We ran LDA on InAl5PAs5 [Pmm2] and found that its calculated lowest direct bandgap is 1.276 eV.
When CsCdCO3H [P-6m2] is calculated with HSE06@PBE, the calculated lowest direct bandgap is 2.272 eV.
We ran HSEsol on argutite (GeO2) and found that its calculated lowest direct bandgap is 3.585 eV. As measured, it has a band gap of 4.68 eV (rutile, 10 K, optical absorption).
We ran HSE06+D3 on C24H20Si [P-421c] (-0.5% biaxial strain in the (110) plane) and found that its calculated lowest direct bandgap is 5.159 eV, its strain energy per atom is -0.009 meV atom⁻¹ and its ⟨σ∥⟩ (tension positive) is -0.062 GPa.